tetragonal bismuth ferrite in P4mm, uniaxial [110] strain of +2.4% by rev-vdW-DF2 => V/N 13.2 Å3/atom; vs measured: unstrained BiFeO3 (R3c): volume 12.36 Å³/atom (296 K, diffraction)
rhombohedral Ta5Si2C7 in R3m by rev-vdW-DF2 => near-Fermi-level density of states (DOS, window half-width ≈ 0.4 eV) 0.606 states/eV per atom
tetragonal Y4RuNi3 in I4/mmm, I4/mmm-ordered, unlike-pair fraction 42% by DFT (r2SCAN) => ΔEf -0.34 eV/atom
rhombohedral Mg4ZnS5 in R3m, uniaxial [11-20] strain of +1.5% by HSE03 => calculated energy gap 3.58 eV
rhombohedral Sn2MnTe4 in R-3m, at the lattice parameters of Ge2MnTe4 by rev-vdW-DF2 => near-Fermi-level density of states (DOS, window half-width ≈ 0.2 eV) 0.478 states/eV per atom, spin polarization ratio near the Fermi energy 18.93 %, largest on-site spin moment 3.374 μ_B
cubic Cd3HgSe4 in Pm-3m by DFT (r2SCAN) => density ρ 7.657 g/cm^3, average distance from each atom to its closest neighbor 2.850 angstrom, lattice parameter along the a axis 5.699 angstrom, average of the 6 shortest interatomic distances from the Se site 2.850 angstrom
monoclinic SrAg2Te2 in C2/c by hybrid DFT (HSE06) => isotropic aggregate VS 1.395 km/s, Debye temperature ΘD from the average sound velocity 147.3 K
tetragonal Ca2Pd3AgIn4 in P-4m2 by MACE-MPA-0 (machine-learned potential) (remark: without LO-TO splitting) => maximum zone-center phonon frequency (no LO-TO splitting) 176 cm^-1
rock-salt terbium monotelluride by DFT-PBEsol (remark: doubtful: the cells may be in different spin or electronic states, so their differences needn't come from the stated change) => near-Fermi-level density of states (DOS, window half-width ≈ 0.2 eV) 4.593 states/eV per atom, average band velocity magnitude at EF 0.710 10⁵ m/s, spin polarization ratio near the Fermi energy -91.50 %, largest on-site spin moment 5.519 μ_B
cubic RhLi7 in Fm-3m by DFT-PBEsol => K0 29 GPa
hexagonal xenon in P6_3/mmc by PBEsol+D3(BJ) => V/N 53.1 Å3/atom
orthorhombic Pd3Al5 in Pmmm by DFT-PBEsol => V/N 14.5 Å3/atom